First-principles data

crystal & symmetry & case & functional & remark & result & observed \\
\hline
Cu$_2$SrSiS$_4$ & #121 & - & evGW0@r2SCAN & - & calculated energy gap 2.4 eV & Cu2SrSiS4 (trigonal): band gap = 3.4 eV \\
C2H8MgN2O4S2 & P21/c & at 4 GPa & PBEsol+D3(BJ) & - & calculated energy gap 4.1 eV & - \\
BiIn$_5$Au$_6$ & #155 & uniaxial strain ε = +1.5% along [1-100] & HSE12 & - & calculated energy gap 0.0 eV & - \\
TiHfCa$_2$O$_6$ & #124 & - & MACE-MPA-0+D3(BJ) (machine-learned potential) & - & frequency of the highest optical mode at Γ in the computed cell 915.2 cm^-1; E − E(I4/m ordering) 10.63 meV atom⁻¹ & - \\
Cd$_3$SbBr$_3$ & #221 & - & mTASK & - & density of states within about 0.2 eV of the Fermi energy 0.064 states/eV per atom & - \\
Zr3SnSe6Te2 & P1 & at 1 GPa & LDA & - & density of states within about 0.4 eV of the Fermi energy 0.291 states/eV per atom & - \\
CaFe2Si2 & I4/mmm & -1% uniaxial strain along [001] & PBEsol & - & strain energy per atom 0.566 meV atom⁻¹; uniaxial stress σ (positive in tension) -0.744 GPa & - \\
NiPt$_6$Os & #123 & - & PBEsol & without LO-TO splitting & highest optical phonon frequency at Γ 204 cm^-1 & - \\
Ni$_2$V & #139 & - & HSE06 & - & V/N 11 A^3/atom & Ni2V (Immm): volume = 11.57 Å³/atom (diffraction) \\
RbCs$_3$OI$_2$ & #71 & +2% equibiaxial strain in (001) & PBE0 & - & calculated smallest direct gap 2.738 eV & - \\
GaCuHf & #189 & - & r2SCAN+SOC & - & V/N 16 A^3/atom & - \\
Cr$_5$Ti$_3$ & #229 & - & PBEsol & doubtful & V/N 13 A^3/atom & - \\
C$_6$H$_6$IP & #11 & 1 GPa & HSE06+D3 & - & V/N 12 A^3/atom & - \\
GaCdCuS$_3$ & #9 & P1 site ordering, fraction of unlike pairs = 71% & AM05 & doubtful: it includes the strain energy of another functional's geometry & formation enthalpy -0.6 eV/atom & - \\
Cu$_4$AgIr$_3$ & #8 & +1% equibiaxial strain in (001) & GAM & - & density of states within about 0.2 eV of the Fermi energy 1.093 states/eV per atom & - \\
Li4CdN2 & C2/m & -1.2% biaxial strain in the (0001) plane & PBE0-1/3 & - & calculated smallest direct gap 3.652 eV; median of the optical transition energies 6.403 eV & - \\
MoSrS$_4$ & #141 & - & TASK & - & directional harmonic mean hole mass ⟨1/m$_h$*⟩⁻¹ 2.212 m_0 & - \\
CuInSi2O6 & R3 & +1% biaxial strain in the (0001) plane & GW (G₀W₀@r2SCAN) & - & calculated energy gap 2.1 eV & - \\
C$_6$F$_6$ & #14 & - & HSE06+D3(BJ) & - & calculated smallest direct gap 4.828 eV & - \\
nitrogen (N) & #2 & 3 GPa & HSE06+D3(BJ) & - & electron effective mass m* 1.02 m_0 & - \\
NiAg5In4 & C2/m & +2.4% biaxial strain in the (001) plane & PBEsol & - & V/N 20 A^3/atom & - \\
PdNiBaP$_4$ & #119 & uniaxial strain ε = -0.5% along [100] & PBEsol & - & density of states within about 0.2 eV of the Fermi energy 0.360 states/eV per atom; strain energy per atom 0.078 meV atom⁻¹; uniaxial stress σ (positive in tension) -0.235 GPa & - \\
Pb$_2$AgAu$_2$Cu$_3$ & #38 & - & PET-OMat-S (machine-learned potential) & - & V/N 19 A^3/atom & - \\
MoTa$_3$N$_2$ & #156 & - & r2SCAN & - & lattice parameter along the a axis 3.070 Å; lattice parameter c 9.624 Å; crystallographic density D$_x$ 14.10 g/cm^3; ⟨d$_{NN}$⟩ 2.157 Å; shortest bond length from Mo to its first coordination sphere 2.139 Å; distance from Mo to its farthest first-shell neighbor 2.139 Å & - \\
hafnium germanate (HfGeO$_4$) & #8 & - & r2SCAN & - & V/N 13 A^3/atom & HfGeO4 (I41/a): volume = 10.34 Å³/atom (diffraction) \\
Ge2SiN4 & I-42d & -1% uniaxial strain along [001] & evGW0@PBEsol & - & calculated energy gap 4.5 eV & - \\
wolframite-type magnesium molybdate & - & - & TPSS & - & median of the optical transition energies 5.436 eV & - \\
Sr2UNiO6 & Fm-3m & - & PBEsol & doubtful & directional harmonic mean hole mass ⟨1/m$_h$*⟩⁻¹ 2.057 m_0 & - \\
Mn$_3$VTe$_8$ & #166 & - & rev-vdW-DF2 & - & V/N 26 A^3/atom & - \\
Cu$_2$Mn$_2$N & #123 & - & LDA & - & density of states within about 0.2 eV of the Fermi energy 0.734 states/eV per atom; spin polarisation near the Fermi level -12.30 %; largest atomic spin magnetic moment 3.516 μB & - \\
Bi$_2$Ba$_2$O$_5$ & #14 & 1.5 GPa & r2SCAN & - & distance from O to its farthest first-shell neighbor 2.262 Å; volumetric strain -3.063 % & - \\
AlRu$_6$Ti & #25 & - & PET-OMat-S (machine-learned potential) & - & Hill-averaged shear modulus G$_H$ 52.73 GPa; polycrystalline Young's modulus (Hill) 146.5 GPa; Hill-averaged Poisson ratio 0.389; isotropic aggregate V$_P$ 5.377 km s⁻¹; polycrystalline transverse sound velocity 2.293 km s⁻¹; Debye temperature from elastic constants 319.4 K & - \\